{"formula": "beta-cristobalite silicon dioxide", "sg": "I-42d, #122", "xc": "Tersoff (force field)", "min. optical phonon freq. at Γ (imag. as negative) [cm^-1]": 140.1}
{"formula": "In3Al2GaP6", "sg": "C2/m, #12", "xc": "PET-OMat-S (machine-learned potential)", "ΔHf [eV atom⁻¹]": -0.09}
{"formula": "BaHfP2", "sg": "R-3m, #166", "xc": "PET-OMat-S (machine-learned potential)", "remark": "without LO-TO splitting", "highest-frequency Γ mode without LO–TO splitting [cm^-1]": 313}
{"formula": "C40 chromium disilicide", "sg": "P6_222, #180", "case": "-3% (0001) biaxial strain, out-of-plane dimension fixed", "xc": "BLYP", "E(ε) − E(0) [meV atom⁻¹]": 29.20, "⟨σ∥⟩ (tension positive) [GPa]": -13.63}
{"formula": "CaAu5", "sg": "F-43m, #216", "xc": "DFT (LDA)", "volume [Å³/atom]": 18.6}
{"formula": "BaSrSi", "sg": "F-43m, #216", "xc": "MS-PBEl", "volume [Å³/atom]": 40.9}
{"formula": "YAlN2", "sg": "P3m1, #156", "case": "under uniaxial strain of -1.5% in the [1-100] direction", "xc": "DFT (PBEsol)", "E(ε) − E(0) [meV atom⁻¹]": 1.336, "axial stress under uniaxial loading (tensile positive) [GPa]": -1.978}
{"formula": "Ru2CuAl3", "sg": "Cmmm, #65", "xc": "hybrid DFT (HSE06)", "remark": "doubtful: it includes the strain energy of another functional's geometry", "ΔHf [eV atom⁻¹]": -0.77}
{"formula": "CdBeSSe", "sg": "P3m1", "xc": "DFT (r2SCAN)", "min. optical phonon freq. at Γ (imag. as negative) [cm^-1]": 21.09, "relative permittivity εr (electronic contribution, averaged over directions)": 5.701, "polarization-averaged long-wavelength refractive index": 2.388}
{"formula": "ordered Cd0.25Hg0.25Zn0.5Se", "sg": "P3m1, #156", "xc": "DFT (PBEsol)", "ΔHf [eV atom⁻¹]": -0.50}
{"formula": "ordered As2Se1.5Te1.5", "sg": "Cm, #8", "case": "-2% biaxial strain parallel to (100)", "xc": "evGW@r²SCAN", "calculated lowest direct band-gap energy E_dir [eV]": 0.834}
{"formula": "ZrNiSi", "sg": "I4/mmm", "xc": "hybrid DFT (HSE06)", "remark": "doubtful: it includes the strain energy of another functional's geometry", "ΔHf [eV atom⁻¹]": -0.88}
{"formula": "ordered CaOBr0.5Cl0.5", "sg": "C2/m, #12", "xc": "MACE-MPA-0+D3(BJ) (machine-learned potential)", "ΔHf [eV atom⁻¹]": -2.40}
{"formula": "ZrWIr6", "sg": "P-6m2, #187", "case": "in the TaWIr6 lattice", "xc": "DFT (PBEsol)", "DOS near EF (about ±0.2 eV) [states/eV per atom]": 0.408}
{"formula": "Mg2Zn3O5", "sg": "I-4m2", "case": "at 1.5 GPa", "xc": "DFT (r2SCAN)", "volume [Å³/atom]": 11.7}
{"formula": "TiFe2Co2Au", "sg": "Imm2", "xc": "MACE-MPA-0 (machine-learned potential)", "VRH shear modulus G [GPa]": 74.01, "E_VRH [GPa]": 195.4, "highest phonon frequency at q = 0 for the cell used in the calculation [cm^-1]": 260.4, "alloy formation enthalpy from the F-43m parent compounds TiCo4Au and TiFe4Au [meV atom⁻¹]": -26.65, "ν (Hill average)": 0.320, "longitudinal wave speed cL in a polycrystal [km s⁻¹]": 5.278}
{"formula": "Ga6AlSb7", "sg": "I-4m2, #119", "xc": "DFT (r2SCAN)", "directionally averaged hole effective mass (harmonic mean) [mₑ]": 0.080}
{"formula": "YZr2Au", "sg": "P4mm, #99", "case": "in the YZr2Ni lattice", "xc": "DFT (LDA)", "DOS near EF (about ±0.2 eV) [states/eV per atom]": 0.827, "average band velocity magnitude at EF [10⁵ m/s]": 3.387}
{"formula": "ordered InP0.2Sb0.8", "sg": "R3m, #160", "case": "-3% biaxial strain parallel to (0001)", "xc": "DFT (PBEsol)", "min. optical phonon freq. at Γ (imag. as negative) [cm^-1]": 24.16}
{"formula": "Li2AlCoO4", "sg": "P2/m, #10", "xc": "LDA+U", "calculated lowest direct band-gap energy E_dir [eV]": 2.565}
{"formula": "Zr2GeSi2", "sg": "C2/c", "xc": "TM", "remark": "doubtful: it includes the strain energy of another functional's geometry", "ΔHf [eV atom⁻¹]": -0.76}
{"formula": "FeAl (iron monoaluminide)", "sg": "Imma, #74", "case": "at a pressure of 2 GPa", "xc": "PBEsol+DMFT", "largest local d moment surviving at long times in the paramagnet [μB]": 1.145, "maximum short-time (τ = 0) d-shell moment [μB]": 1.981, "quasiparticle mass enhancement": 3.084}
{"formula": "BaCaNi", "sg": "P2_1/m, #11", "xc": "DFT (r2SCAN)", "min. optical phonon freq. at Γ (imag. as negative) [cm^-1]": 45.76}
{"formula": "ordered AlP0.5As0.5", "sg": "R3m, #160", "case": "in the Ga2PAs lattice", "xc": "DFT (PBEsol)", "calculated lowest direct band-gap energy E_dir [eV]": 2.114}
{"formula": "SrYPtGa", "sg": "Amm2", "xc": "DFT (r2SCAN)", "room-temperature resistivity [micro-ohm cm]": 69.7}
{"formula": "Na2LaBiTe4", "sg": "P2/m, #10", "xc": "PET-OMat-S (machine-learned potential)", "ΔHf [eV atom⁻¹]": -0.97}
{"formula": "NiY2GeO6", "sg": "R-3, #148", "xc": "MS1", "calculated bandgap [eV]": 2.70}
{"formula": "ordered Cd0.75Mg0.25Se", "sg": "R3m, #160", "xc": "hybrid DFT (HSE06)", "min. optical phonon freq. at Γ (imag. as negative) [cm^-1]": 30.01}
{"formula": "CaPbSe2", "sg": "R-3m, #166", "xc": "HSE12", "calculated lowest direct band-gap energy E_dir [eV]": 2.231}
{"formula": "RuAl2", "sg": "I4/mmm, #139", "case": "under uniaxial strain of +1.5% in the [001] direction", "xc": "N12", "min. optical phonon freq. at Γ (imag. as negative) [cm^-1]": 233.3}
{"formula": "KAuSe", "sg": "Pnma", "xc": "PET-MAD-S 1.6 (machine-learned potential)", "volume [Å³/atom]": 33.0, "expt.": "KAuSe (Cmcm): volume = 29.27 Å³/atom (diffraction)"}
{"formula": "ordered Mg0.25Hg0.75Se", "sg": "Pm-3m, #221", "xc": "hybrid DFT (HSE06)", "DOS near EF (about ±0.4 eV) [states/eV per atom]": 0.289, "VRH shear modulus G [GPa]": 21.73, "E_VRH [GPa]": 58.91, "highest phonon frequency at q = 0 for the cell used in the calculation [cm^-1]": 158.7, "ν (Hill average)": 0.356, "longitudinal wave speed cL in a polycrystal [km s⁻¹]": 3.372}